DFT results

PbLuBi3Si3O13 [P63] by r²SCAN => bulk elastic modulus 84 GPa
Li3YAs2 [P-3m1] by r²SCAN => bulk elastic modulus 58 GPa
olivine-type beryllium aluminate by r²SCAN => bulk elastic modulus 236 GPa [expt.: bulk modulus 242 GPa (olivine, single crystal, 300 K, isothermal, K' fixed at 4, natural sample, high-pressure X-ray diffraction)]
spinel cadmium indium sulfide by r²SCAN => bulk elastic modulus 74 GPa [expt.: bulk modulus 78 GPa (powder, high-pressure X-ray diffraction)]
La2Sc2O [P4/mmm] by r²SCAN => bulk elastic modulus 61 GPa
CsCu2VTe4 [C2] by r2SCAN+rVV10 => bulk elastic modulus 22 GPa
C10H8B2F2 [P-1] by r2SCAN+D4 => bulk elastic modulus 9 GPa
MgMn3N [Pm-3m] by r²SCAN => bulk elastic modulus 112 GPa
gamma′-vanadium pentoxide [Pnma] by r2SCAN+U => bulk elastic modulus 30 GPa [expt.: V2O5 (Pmmn): bulk modulus 50 GPa]
Sc2Pt2GeTe [I-42d] by r²SCAN => bulk elastic modulus 115 GPa
AlTi3N2 MAX phase by r²SCAN => bulk elastic modulus 194 GPa
BeAlSiO3N [P21/m] by GGA-PBEsol => bulk elastic modulus 181 GPa